| Formula | Space group | observed | Functional | Result |
|---|---|---|---|---|
| YCu2 | Imma | band gap 0 eV (a metal, no gap) | DFT (PBE) | calculated VBM–CBM gap 0.00 eV |
| KYMn2Te4 | Cm, #8 | - | r2SCAN meta-GGA | formation energy from the elements -1.07 eV atom⁻¹ |